formula	symmetry	case	functional	remark	result	observed
Na2MnSnSe4	I-4	neutral vacant Sn site, simulation box of 32 atoms	DFT-HSE06	-	calculated width of the largest electronic gap close to EF 1.102 eV; calculated E_LUMO − E_HOMO 0.713 eV; total spin magnetic moment of the cell 0.000 μB; largest single-site spin moment (m_max) 4.088 μB	-
Mg2AgInSe4	I-42m	Au on the Mg site, 25% Au-doped	PBEsol+D3	-	calculated width of the largest electronic gap close to EF 0.581 eV; calculated E_LUMO − E_HOMO 0.000 eV	-
Cd3Sn3WO12	R3	-	DSH	-	calculated width of the largest electronic gap close to EF 3.860 eV; calculated E_LUMO − E_HOMO 3.860 eV	-
CaTiF6 (calcium fluorotitanate)	C2/m	Lu on the Ca site, site fraction 1/4	DD-r2SCANH	doubtful: the k-mesh, or the interpolation on it, may be too coarse	calculated width of the largest electronic gap close to EF 6.927 eV; calculated E_LUMO − E_HOMO 0.000 eV	-
Li2MnBr4	Cmmm	Pt on the Li site, site fraction 1/8	DFT-HSE06	-	calculated width of the largest electronic gap close to EF 2.231 eV; calculated E_LUMO − E_HOMO 2.231 eV; total spin magnetic moment of the cell 21 μB; largest single-site spin moment (m_max) 4.656 μB	-
Sr2MgPoO6	C2/m	-	CAM-B3LYP	doubtful	calculated width of the largest electronic gap close to EF 5.886 eV	-
Mg2TiSiN4	Pmn21	neutral Cu interstitial, simulation box of 32 atoms	AM05	-	calculated width of the largest electronic gap close to EF 2.362 eV; calculated E_LUMO − E_HOMO 0.000 eV	-
delafossite silver indium oxide	R-3m	Ga on the In site, site fraction 1/7	DFT (LDA)	-	calculated width of the largest electronic gap close to EF 0.404 eV; calculated E_LUMO − E_HOMO 0.404 eV	undoped AgInO2 (3-layer polytype, R-3m): band gap = 2.1 eV (powder, diffuse reflectance)